Computed values

Q: What does r²SCAN give for Ga2Se3 in C2/m, #12 (remark: doubtful: it includes the strain energy of another functional's geometry)?
A: The formation energy is -0.6 eV/atom.
As measured, Ga2Se3 (phase not stated) has a formation enthalpy of -406 kJ/mol (298 K, emf cell).

Q: What does rev-vdW-DF2 give for Sn3Si6C in Imm2, #44 ((001) plane strained biaxially by +1%)?
A: The cell volume per atom is 23 Å³/atom.

Task: estimate the r²SCAN result for SnSr2 in Fm-3m, #225.
Answer: cell volume per atom 43 Å³/atom
Experiment gives SnSr2 (Pnma) a volume of 37.94 Å³/atom (diffraction).

Task: estimate the DD-r2SCANH result for Cd2RbBO3Cl2 in R32, #155.
Answer: calculated band gap 6.6 eV